First-principles data

Calculations on Ag₃Tl₃TeSe₅ in Cm with DFT (PBEsol) yield a mean atomic volume of 23.3 Å³/atom.
Calculations on Hf2TiRh3 in P4/mmm with DFT (PBEsol) yield a lowest Γ-point phonon frequency excluding acoustic modes (imaginary reported as negative) of 60.22 cm-1.
Calculations on MoNi4 in I4/m with DFT (PBEsol) yield a mean atomic volume of 11.2 Å³/atom. As measured, it has a volume of 11.66 Å³/atom (diffraction).
With hybrid DFT (HSE06), we obtain for delafossite ScCuO₂ in R3̄m an enthalpy of formation of -2.58 eV per atom.
With r²SCAN+D3(BJ)-ATM, we obtain for RbMgSbI₆ in P312 a calculated bandgap of 2.73 eV.
Calculations on LiIrBi₂O₆ in R3 with DFT (PBEsol) yield an electronic DOS in a window of about ±0.4 eV centered on the Fermi energy of 0.468 states/eV per atom, a G_VRH of 39.12 GPa, a polycrystalline Young's modulus (Hill) of 99.35 GPa, a C11 of 167.7 GPa, a C12 of 85.97 GPa and a C13 of 37.73 GPa.
Calculations on Ga₆P₃NSb₂ in Cm with DFT (PBEsol) yield an electronic DOS in a window of about ±0.4 eV centered on the Fermi energy of 0.102 states/eV per atom, a G_VRH of 39.89 GPa, a polycrystalline Young's modulus (Hill) of 101.5 GPa, a largest normal-mode wavenumber at the simulation cell's Brillouin-zone center of 508.9 cm-1, a VRH Poisson's ratio of 0.273 and a hardness (Vickers, empirical estimate) of 6.024 GPa.
With PET-OMat-S (machine-learned potential), we obtain for Ca2RhGaN in P4/mmm a mean atomic volume of 19.3 Å³/atom.